In the lab, unstrained BN (F-43m) shows a volume of 5.91 Å³/atom (diffraction). Calculations on wurtzite boron nitride (ε_[1-100] = +2%, uniaxial) with PBE yield an average volume per atom of 6.1 Å3/atom.

Calculations on HfTa2Nb2C5 (space group Cm, monoclinic) with PET-OMAD-S (machine-learned potential) yield a wavenumber of the lowest-lying optical phonon at the Brillouin zone centre (negative if imaginary) of 109.9 cm^-1.

Calculations on thallium bismuth selenide (TlBiSe2) (space group R-3m, rhombohedral) (under biaxial strain of -1% in the (0001) plane) with revPBE yield an elastic strain energy of 1.223 meV atom⁻¹ and a half-trace of the in-plane stress tensor (compression negative) of -0.616 GPa.

With vdW-DF-C09, we obtain for CsCl-type LiAg (ε_[110] = +1%, uniaxial) an electronic DOS in a window of about ±0.2 eV centered on the Fermi energy of 0.288 states/eV per atom, an elastic strain energy of 0.424 meV atom⁻¹ and a σ (uniaxial, tension positive) of 0.756 GPa.